Computed values

thiospinel CuTi2S4 [Fd-3m], -2% biaxial strain in the (001) plane by GGA-PBE → volume 17.6 Å³/atom; vs lab value: unstrained CuTi2S4 (Fd-3m): volume = 17.89 Å³/atom (293 K, diffraction)
triclinic WMoS₃O [No. 1] by GGA-PBEsol → volume 15.4 Å³/atom
LaOBiS2 [P4/nmm] by SevenNet-l3i5+D3(BJ) (machine-learned potential) → volume 22.4 Å³/atom
orthorhombic CuSb₄ [No. 68] by LDA → volume 24.2 Å³/atom
hexagonal CdS by GGA-PBE → volume 26.2 Å³/atom; vs lab value: volume = 25.12 Å³/atom (diffraction)
Na3CuO2 [Ibam], -2.4% biaxial strain in the (001) plane by PET-OMat-S (machine-learned potential) → volume 13.6 Å³/atom
monoclinic Cs₂SnSe₃ [No. 12] by LDA → volume 37.1 Å³/atom; vs lab value: volume = 41.20 Å³/atom (diffraction)
tetragonal Li₃PS₄ [No. 121], biaxially strained by +0.75% in the (110) plane by MACE-MPA-0 (machine-learned potential) → volume 19.9 Å³/atom